Al2V2O7 (space group C2/c), (001) surface, 14.5 Å film / HSE / maximum local spin moment 0.865 μ_B
tetragonal La2Pd4Ge3As (space group P4mm), neutral vacant lanthanum site (next to 4 As, 4 Ge and 8 Pd), 30-atom cell / GGA-PBEsol / mean density of states in a window of roughly ±0.4 eV centred on E_F 0.586 states/eV per atom
monoclinic K2Na2PdPtAs4 (space group C2/m) / HSE / average volume per atom 25 Å³ per atom
rhombohedral KIrSe2(11-20) (space group R-3m), 7.7 Å film / HSE / theoretical band gap 1.2 eV
sillimanite (Al2SiO5) (space group Pnma) / HSE / theoretical largest spacing between adjacent energy levels near the Fermi level 7.082 eV / theoretical energy of the lowest unoccupied state relative to the highest occupied state 7.082 eV; vs observed: band gap = 9.1 eV (single crystal, XPS valence edge plus core-level electron energy loss onset)
monoclinic Ba3LaS4 (space group P2/c) / r²SCAN / minimum interatomic distance 2.984 Å
tetragonal Ca3ScAu4 (space group P4/mmm), zinc substitutional on gold (14-fold site), 1 in 16 / SG4 (remark: doubtful: it includes the strain energy of another functional's geometry) / ΔE_sub 1.0 eV
monoclinic BaAgBiTe3 (space group P2_1/m), selenium substitutional on tellurium (6-fold site), 8.33% Se / HSE / a-axis lattice constant 9.397 Å / lattice parameter b 4.543 Å / c-axis lattice parameter 9.975 Å / avg. dopant–NN distance (6 neighbors) 3.015 Å / ΔV/V (per-atom volumes) -1.006 %
Pd5InSe (space group P4/mmm) / HSE / mean density of states in a window of roughly ±0.4 eV centred on E_F 0.317 states/eV per atom
cubic Mo3Al2C (space group P4_132), thallium substitutional on aluminum, 1 in 8 / GGA-PBEsol / ΔE_sub 1.9 eV
Pt3Cu2 (space group P4/m), (110) surface, 12.9 Å film / GGA-PBEsol / work function φ 5.0 eV
MgHf2In3 (space group P4/mmm), (110) surface, 8.8 Å film / LDA / work function φ 4.1 eV